[r²SCAN0] Gd-211 (Gd211): calculated band gap = 5.16 eV
[BLYP] 413 MAX phase AlTi4N3: elastic constant C33 = 334 GPa, elastic constant C44 = 139 GPa, elastic constant C66 = 140 GPa
[AM05] uranium trialuminide in #221: formation energy = -0.04 eV per atom [lab value: formation enthalpy = -114.2 kJ/mol, or -0.2959 eV/atom (cubic, 298 K)]
[PBE] ZrI3 in Pmmn: volume = 48.3 Å³ per atom [lab value: ZrI3 (P63/mcm): volume = 37.78 Å³/atom (diffraction)]
[r2SCAN] half-Heusler HfCoSb: formation energy = -0.70 eV per atom
[vdW-DF3-opt2] Fe3P in I-4: formation energy = -0.37 eV per atom [lab value: formation enthalpy = -163.2 kJ/mol (298 K)]
[r²SCAN+rVV10] tetragonal BaO2 in I4/mmm: static dielectric constant = 13.0 [lab value: static permittivity = 10.7 (298 K, at 2 MHz)]
[revPBE+D3] defect chalcopyrite ZnGa2S4 in I-4: formation energy = -0.78 eV per atom
[PBE0] sodium indate in #166: calculated least direct gap = 4.39 eV [lab value: band gap = 3.9 eV (powder)]
[PBE0] honeycomb sodium iridate: highest phonon at Γ with LO-TO splitting = 628 cm⁻¹
[r2SCAN] delta-aluminium oxyhydroxide in #31: elastic constant C33 = 359 GPa, elastic constant C44 = 170 GPa, elastic constant C66 = 131 GPa
[LDA] NaCl-type uranium nitride: formation energy = -1.47 eV per atom [lab value: formation enthalpy = -72.4 kcal/mol, or -1.57 eV/atom (298 K, average of fluorine and oxygen calorimetry values, combustion calorimetry)]